First-principles data

Crystal; Space group; Case; Method; Remark; Result; experiment
Nb2ScKO6; Amm2, No. 38; -; PBEsol; -; electronic DOS in a window of about ±0.2 eV centered on the Fermi energy 0.320 states/eV per atom; -
TaSe2; R-3m; -; LDA; -; "electronic DOS in a window of about ±0.2 eV centered on the Fermi energy 0.511 states/eV per atom; mean Fermi speed 5.523 10⁵ m/s"; -
Pt4GeSi; P-6m2, No. 187; in the unit cell of Co4GeSi; PBE; -; electronic DOS in a window of about ±0.2 eV centered on the Fermi energy 0.352 states/eV per atom; -
LiTl; Fd-3m; on the lattice of LiCd; LDA; -; electronic DOS in a window of about ±0.2 eV centered on the Fermi energy 0.165 states/eV per atom; -
V3Ti3GeSi2; P-6, No. 174; in the unit cell of Ti3Co3GeSi2; PBEsol; -; electronic DOS in a window of about ±0.2 eV centered on the Fermi energy 0.888 states/eV per atom; -
MoNbN2; Pmm2, No. 25; -; optB88-vdW; -; electronic DOS in a window of about ±0.2 eV centered on the Fermi energy 0.428 states/eV per atom; -
B2 CoFe; -; -; rev-vdW-DF2; -; "electronic DOS in a window of about ±0.2 eV centered on the Fermi energy 0.855 states/eV per atom; mean Fermi speed 3.148 10⁵ m/s; near-E_F spin polarization -69.12 %; largest on-site spin moment 2.684 μ_B"; ordered moment 3 μB (CuZn type, for Fe, ordered state)
alpha-tantalum; -; -; WC; -; "electronic DOS in a window of about ±0.2 eV centered on the Fermi energy 1.315 states/eV per atom; mean Fermi speed 6.105 10⁵ m/s"; -
Pt2GaSb; Pmn21; -1.2% biaxial strain in the (001) plane; TPSS; -; electronic DOS in a window of about ±0.2 eV centered on the Fermi energy 0.260 states/eV per atom; -
SnMn4N4; P-43m, No. 215; -; PBE; doubtful; "electronic DOS in a window of about ±0.2 eV centered on the Fermi energy 0.494 states/eV per atom; near-E_F spin polarization 66.53 %; largest on-site spin moment 2.843 μ_B"; -
CuNi6Co; P4/mmm, No. 123; uniaxial strain ε = +1.6% along [001]; PBE; -; "electronic DOS in a window of about ±0.2 eV centered on the Fermi energy 1.154 states/eV per atom; near-E_F spin polarization -70.88 %; largest on-site spin moment 1.776 μ_B"; -
Pb3GeSn2; P3m1, No. 156; under 4 GPa; optB86b-vdW; -; electronic DOS in a window of about ±0.2 eV centered on the Fermi energy 0.168 states/eV per atom; -
Ni3PtFe4; Cmmm, No. 65; +2% axial strain along [010] at fixed cross-section; PBE; -; "electronic DOS in a window of about ±0.2 eV centered on the Fermi energy 0.639 states/eV per atom; near-E_F spin polarization -47.41 %; largest on-site spin moment 2.745 μ_B; ΔE vs. the undeformed cell 4.327 meV/atom; axial stress under uniaxial loading (tensile positive) 5.593 GPa"; -
Sr2SnRuO6; I4/m; -; PBE; doubtful; electronic DOS in a window of about ±0.2 eV centered on the Fermi energy 0.422 states/eV per atom; -
ScGe (scandium monogermanide); Cmcm, No. 63; -1% biaxial strain parallel to (100); PBEsol; -; "electronic DOS in a window of about ±0.2 eV centered on the Fermi energy 0.491 states/eV per atom; mean Fermi speed 4.483 10⁵ m/s; ΔE vs. the undeformed cell 2.484 meV/atom; average of the two in-plane principal stresses (tension taken as positive) -1.980 GPa"; -
WHfCAl; R3m, No. 160; in the unit cell of WTiCAl; LDA; -; "electronic DOS in a window of about ±0.2 eV centered on the Fermi energy 0.466 states/eV per atom; mean Fermi speed 3.944 10⁵ m/s"; -
Al (aluminum); Fm-3m, No. 225; -; WC; -; "electronic DOS in a window of about ±0.2 eV centered on the Fermi energy 0.384 states/eV per atom; mean Fermi speed 14.93 10⁵ m/s"; -
Ti2SiGe; Pmmm; at 15 GPa; optB88-vdW; -; electronic DOS in a window of about ±0.2 eV centered on the Fermi energy 0.534 states/eV per atom; -
Sn2Cu3Ag3; Pm, No. 6; -1% biaxial strain parallel to (001); PBE+D3; -; electronic DOS in a window of about ±0.2 eV centered on the Fermi energy 0.246 states/eV per atom; -
TaMoIrCo5; Amm2; +3% biaxial strain in the (001) plane; LDA; -; "electronic DOS in a window of about ±0.2 eV centered on the Fermi energy 1.015 states/eV per atom; near-E_F spin polarization 6.75 %; largest on-site spin moment 0.426 μ_B"; -
SrInN; P4_2/mmc, No. 131; in the unit cell of LiSrN; PBE; -; "electronic DOS in a window of about ±0.2 eV centered on the Fermi energy 0.427 states/eV per atom; Hill shear modulus 60.81 GPa; Hill-averaged Young's modulus 156.8 GPa; elastic constant C11 299.1 GPa; elastic constant C12 89.36 GPa; elastic constant C13 82.27 GPa"; -
V2AlC MAX phase; P63/mmc; -; r2SCAN; -; electronic DOS in a window of about ±0.2 eV centered on the Fermi energy 0.561 states/eV per atom; -
cubic chromium nitride; -; -; revPBE; not the ground state; "electronic DOS in a window of about ±0.2 eV centered on the Fermi energy 1.212 states/eV per atom; mean Fermi speed 2.314 10⁵ m/s; near-E_F spin polarization 65.17 %; largest on-site spin moment 2.054 μ_B"; ordered moment 2.4 μB (for Cr, in the orthorhombic phase below the Néel point, by neutron diffraction)
AuIn; Cmmm; at 6 GPa; PW91; -; electronic DOS in a window of about ±0.2 eV centered on the Fermi energy 0.258 states/eV per atom; -
V3Mn3Sn2; P-6m2; -; WC; -; "electronic DOS in a window of about ±0.2 eV centered on the Fermi energy 0.903 states/eV per atom; near-E_F spin polarization 14.88 %; largest on-site spin moment 1.451 μ_B"; -
TaRuBa2O6; P4/mmm, No. 123; (001) plane strained biaxially by +3.6%, remaining dimensions unchanged; LDA; -; "electronic DOS in a window of about ±0.2 eV centered on the Fermi energy 0.348 states/eV per atom; near-E_F spin polarization -26.89 %; largest on-site spin moment 0.846 μ_B"; -
PbGaV6; Pm-3, No. 200; -; PBE; -; "electronic DOS in a window of about ±0.2 eV centered on the Fermi energy 1.629 states/eV per atom; near-E_F spin polarization -26.78 %; largest on-site spin moment 0.230 μ_B"; -
Al6NbTa; C2/m, No. 12; -; LDA; -; electronic DOS in a window of about ±0.2 eV centered on the Fermi energy 0.133 states/eV per atom; -
In3Cu; I4/mmm, No. 139; in the unit cell of AgIn3; PBEsol; -; "electronic DOS in a window of about ±0.2 eV centered on the Fermi energy 0.449 states/eV per atom; mean Fermi speed 12.29 10⁵ m/s"; -
Ta2VTi2C5; R-3m, No. 166; +1.5% biaxial strain parallel to (0001); PBE; doubtful: the k-mesh, or the interpolation on it, may be too coarse; electronic DOS in a window of about ±0.2 eV centered on the Fermi energy 0.371 states/eV per atom; -
WVSi4; C2/m, No. 12; +2% biaxial strain parallel to (001); PBE; -; "electronic DOS in a window of about ±0.2 eV centered on the Fermi energy 0.343 states/eV per atom; ΔE vs. the undeformed cell 13.24 meV/atom; average of the two in-plane principal stresses (tension taken as positive) 7.764 GPa"; -
PdCoFe; P3m1, No. 156; uniaxial strain ε = +2% along [0001]; AM05; -; "electronic DOS in a window of about ±0.2 eV centered on the Fermi energy 1.237 states/eV per atom; mean Fermi speed 2.364 10⁵ m/s; near-E_F spin polarization -72.80 %; largest on-site spin moment 2.690 μ_B"; -